| Compound | Space group | Case | Theory | Remark | Result | experiment |
|---|---|---|---|---|---|---|
| Cu4Cr3NiO8 | C2/m | - | DFT (r2SCAN) | - | maximum local spin moment 2.900 Bohr magnetons | - |
| BiSb₃S₃Te₃ | R3m | -1% uniaxial strain along [100] | PBE+D3(BJ) | - | average transverse strain 0.339 % | - |
| La4Mn3FeSi4 | Pmm2 | +3% biaxial strain in the (001) plane | DFT-PBEsol | - | mean density of states in a window of roughly ±0.4 eV centred on EF 0.994 states/eV per atom; electron spin polarization in an energy window around EF -35.94 %; maximum local spin moment 1.673 Bohr magnetons; ΔE vs. the undeformed cell 9.494 meV atom⁻¹; average in-plane stress (tensile positive) 2.721 GPa | - |
| BaCu₂SnSe₄ (BCTSe) | Ama2 | -1.6% biaxial strain in the (100) plane | DFT-PBE | - | ΔE vs. the undeformed cell 2.558 meV atom⁻¹ | - |
| CuAu-ordered Ga₂PAs | - | -3% biaxial strain in the (001) plane, other dimensions held | HSE06@PBE | - | calculated smallest direct gap 2.076 eV | GaP0.5As0.5 (alloy, F-43m): smallest direct gap 2.04 eV (polycrystal, 1e+17 carriers per cm³, 300 K, electroreflectance) |
| AgCu₇O₄ | R3̄m | -4.5% uniaxial strain along [1-100] | DFT-PBEsol | - | calculated smallest direct gap 0.235 eV | - |
| InBSb₂ | P3m1 | - | DFT-PBEsol | - | cell volume per atom 25 Å³ per atom | - |
| GeSi₄ | C2/m | +3% uniaxial strain along [010] | GFN1-xTB (tight binding) | - | cell volume per atom 23 Å³ per atom | - |
| Hf₂SiGe | Pmma | - | DFT-PBE | - | density 9.253 g/cm³; mean nearest-neighbour (NN) spacing 2.741 angstrom; lattice constant a 6.652 angstrom; cell parameter along the b axis 3.779 angstrom; lattice constant c 6.534 angstrom; average distance from the Hf site to its 10 nearest neighbors 3.065 angstrom | - |
| MoNI | P6̄m2 | at 1.5 GPa | DFT-PBE | - | calculated band gap 0.0 eV | - |
| AlBNAs | Cm | - | r2SCAN+rVV10 | - | formation energy from the elements -0.4 eV per atom | - |
| Zn₅S₄Te | R3m | - | hybrid DFT (HSE06) | - | calculated band gap 1.2 eV | - |
| InAlN₂ | Cm | +1.6% biaxial strain in the (001) plane | DFT-PBEsol | - | lattice constant a 12.37 angstrom; cell parameter along the b axis 3.357 angstrom; lattice constant c 7.822 angstrom; density 5.397 g/cm³; mean nearest-neighbour (NN) spacing 1.968 angstrom; minimum first-shell distance around Al 1.853 angstrom | - |
| SrBaRhO4 | I4mm | - | DFT-PBEsol | - | density 6.522 g/cm³; mean nearest-neighbour (NN) spacing 2.156 angstrom; lattice constant a 3.929 angstrom; lattice constant c 12.93 angstrom; average distance from the Ba site to its 9 nearest neighbors 2.770 angstrom | - |
| CuSnO₂ | - | sheet | RPBE | without LO-TO splitting | ω_max(Γ) 503 cm⁻¹ | - |
| Hf₅Zr₃N₈ | Cm | -3% uniaxial strain along [010] | DFT-PBEsol | - | cell volume per atom 11 Å³ per atom | - |
| ThSbTe | P4/nmm | - | SevenNet-0 (machine-learned potential) | without LO-TO splitting | ω_max(Γ) 122 cm⁻¹ | - |
| GeSiO₄ | Pmn2₁ | - | DFT (r2SCAN) | doubtful: it includes the strain energy of another functional's geometry | formation energy from the elements -2.3 eV per atom | - |
| Cd₃In₂GeO₈ | Cm | - | PBE0@PBE | - | calculated smallest direct gap 2.741 eV | - |
| Ga₄PN₃ | P4̄3m | - | DFT (LDA) | - | formation energy from the elements -0.5 eV per atom | - |
| Li₂TeO₃ (lithium tellurite) | Cc | - | DFT (LDA) | - | G_VRH 26.25 GPa; aggregate Young's modulus Y (VRH) 68.71 GPa; Voigt-Reuss-Hill Poisson ratio ν_VRH 0.308; speed of sound (longitudinal, polycrystalline) 4.605 km s⁻¹; aggregate shear-wave velocity VS 2.423 km s⁻¹ | - |
| cubic perovskite RbZnF3 | Pm-3m | +1.5% shear strain between [110] and [001] | SevenNet-0 (machine-learned potential) | - | ΔE vs. the undeformed cell 0.340 meV atom⁻¹; shear stress τ 0.495 GPa | - |
| ZnSnPAs | I212121 | -3% biaxial strain in the (001) plane | HSE06@PBE | - | calculated smallest direct gap 0.837 eV | - |
| TiO₂ (titanium(IV) oxide) | P3₂21 | - | Buckingham (force field) | - | cell volume per atom 21 Å³ per atom | TiO2 (P42/mnm): volume 10.41 Å³/atom (diffraction) |